CaO5Pb2 in P-1, #2
functional: AM05
me*: 0.31 m0

BiCo2O6Sb in R-3, #148
functional: r²SCAN
R(589 nm): 18.25 %
refractive index n (λ = 589 nm): 2.448
Im(ñ) at 589 nm: 0.296
refractive index n (λ = 193 nm): 1.990
Im(ñ) at 193 nm: 1.397

Cu2Fe4ScTi5 in I4/mmm, #139
functional: PBEsol
remark: doubtful: the average over energy may be far from the value at the Fermi level itself, and can even change the other way
density of states within about 0.4 eV of the Fermi energy: 0.763 states/eV per atom

Ru8V in I4/mmm, #139
functional: r2SCAN+D3(BJ)
density of states within about 0.2 eV of the Fermi energy: 1.118 states/eV per atom

C8H6BrN3O2 in P-1, #2, +2.4% biaxial strain parallel to (001), zero out-of-plane strain
functional: rVV10
computed E_gap: 2.76 eV

Ga2Pu in P6/mmm, #191, (11-20) in-plane biaxial strain of +2.25%
functional: r²SCAN
total magnetic moment per atom: 1.89 Bohr magnetons per atom

CoNi2Si4W2 in P3m1, #156
functional: PBEsol
density of states within about 0.2 eV of the Fermi energy: 0.324 states/eV per atom

orthorhombic LaO4Ta, +1.5% uniaxial strain parallel to [100]
functional: optB88-vdW
computed E_gap: 3.14 eV

In3Pd4SbSn2 in P3m1, #156
functional: revTPSS
density of states within about 0.2 eV of the Fermi energy: 0.348 states/eV per atom

Ta2O5 in C2/m
functional: HSE06
d_min(Ta–first shell): 1.847 angstrom
longest Ta bond length in the first coordination shell: 2.071 angstrom

C4N5Se3 in P-1, #2, (001) in-plane biaxial strain of -1%
functional: r2SCAN+D3(BJ)
a-axis length: 4.231 angstrom
b lattice parameter: 8.496 angstrom
lattice parameter c: 10.19 angstrom
density ρ: 3.415 g/cm³
average nearest-neighbor distance: 1.475 angstrom
d_min(C–first shell): 1.317 angstrom

Ba2CePuO6 in Fm-3m
functional: MGGAC
maximum site-projected spin moment: 3.845 μ_B

C5MoSi4 in R3m, #160, (0001) in-plane biaxial strain of +0.5%
functional: PBEsol
density of states within about 0.2 eV of the Fermi energy: 0.134 states/eV per atom
E_strain: 0.888 meV per atom
half-trace of the in-plane stress tensor (compression negative): 2.734 GPa

hcp Ni in P63/mmc, #194, +1.5% [0001]/[1-100] shear strain
functional: EAM (force field)
E_strain: 0.373 meV per atom
τ: 0.727 GPa

C3H5N9 in P-1, +2% biaxial strain in the (001) plane
functional: rVV10
volume per atom: 9.9 Å³ per atom
expt.: unstrained C3H5N9 (P-1): volume = 9.92 Å³/atom (150 K, diffraction)

CrMo2NNi in P4/mmm, #123, constrained to the Mo2CrPtN lattice
functional: TPSS
density of states within about 0.2 eV of the Fermi energy: 0.970 states/eV per atom
degree of spin polarisation around EF: 9.30 %
maximum site-projected spin moment: 1.701 μ_B

AgIn2NiPd2 in P3m1, #156, (11-20) in-plane biaxial strain of -2%
functional: r²SCAN
density of states within about 0.2 eV of the Fermi energy: 0.410 states/eV per atom
E_strain: 9.445 meV per atom
half-trace of the in-plane stress tensor (compression negative): -4.918 GPa

Li3MgPd18W2 in I4mm, #107
functional: PBEsol
volume per atom: 14.4 Å³ per atom

Sb2Te3 in P21/m, #11
functional: r2SCANh
median optical transition energy: 2.010 eV

CdSiP2 in P-4m2
functional: BLYP
remark: doubtful: the gap is so narrow that the bands may be crossed or inverted
computed E_gap: 0.13 eV
expt.: CdSiP2 (chalcopyrite, I-42d): band gap = 2.2 eV (298 K)

Cu6GaPt in P-6m2, #187
functional: PET-OMat-S (machine-learned potential)
ΔHf: -0.11 eV atom⁻¹

LaPd4Al2 in I4/mmm
functional: MACE-MPA-0 (machine-learned potential)
ΔHf: -0.84 eV atom⁻¹

YRu in P63/mmc
functional: PET-OMat-S (machine-learned potential)
ΔHf: -0.23 eV atom⁻¹

Al7Ti3 in C2/m, #12, (001) in-plane biaxial strain of -2.4%
functional: OFR2
density of states within about 0.2 eV of the Fermi energy: 0.462 states/eV per atom

SnV2 in I4/mmm, #139, (001) in-plane biaxial strain of +3%
functional: PET-MAD-S 1.6 (machine-learned potential)
volume per atom: 16.3 Å³ per atom

NbTiMoS6 in P3m1, +1% biaxial strain in the (0001) plane
functional: rVV10
volume per atom: 19.6 Å³ per atom

Bi2OSe2 in P4/nmm, #129, at a pressure of 2 GPa
functional: HSE12s
computed smallest direct gap: 1.066 eV

OS3Sc2Sr in Cmc21, #36, (001) in-plane biaxial strain of +2.25%
functional: PBEsol
volume per atom: 19.5 Å³ per atom

Fe2Nb4NiPtSn4 in I-4, #82
functional: HSE06
computed E_gap: 0.77 eV

Bi2SbZr in Cmc21, #36
functional: MACE-MPA-0 (machine-learned potential)
ΔHf: -0.27 eV atom⁻¹

Ta3B2 in P4/mbm
functional: PBEsol
volume per atom: 12.4 Å³ per atom

Ca2Sc3Se6 in C2/m
functional: PBEsol
ΔHf: -1.85 eV atom⁻¹